IrNi in I41/amd by HSE06 -> volume 12.2 Å³ per atom
AuRh8 in I4/mmm, biaxial ε_∥ = -1%, (001) plane by PBEsol -> volume 13.9 Å³ per atom
tetragonal Pt2Si by rMS-RPBEl -> volume 15.3 Å³ per atom [measured: volume 15.49 Å³/atom (diffraction)]
GaTa2C MAX phase, pressurized to 4 GPa by r2SCAN -> volume 13.9 Å³ per atom
Ga3As2Sb in P31m by PBEsol -> volume 24.6 Å³ per atom
Ge2ZrTiO6 in Pm by PBEsol -> volume 13.2 Å³ per atom
Fe4B3 in C2/c by MACE-MPA-0 (machine-learned potential) -> volume 8.5 Å³ per atom
C5H4N2O3Se2 in P-1 by r²SCAN+D3(BJ) -> volume 11.6 Å³ per atom
BiCu2Sr2Sb in P-4m2 by HSE06 -> volume 26.9 Å³ per atom
RhNi4 in I4/mmm by PBEsol -> volume 11.1 Å³ per atom
ThCuPO in P4/nmm by MACE-MPA-0 (machine-learned potential) -> volume 15.8 Å³ per atom
Ga2ZnGeO6 in R3 by r2SCAN -> volume 9.8 Å³ per atom
PdS2O5 in C2/c, biaxial ε_∥ = -1.2%, (010) plane by rev-vdW-DF2 -> volume 14.4 Å³ per atom
Mn2HgC in R-3m by PBEsol -> volume 12.3 Å³ per atom
hcp Ta in P63/mmc by LDA -> volume 17.7 Å³ per atom [measured: Ta (P-421m): volume 18.41 Å³/atom (diffraction)]
Al5InP2As4 in P3m1 by MS1 -> volume 23.2 Å³ per atom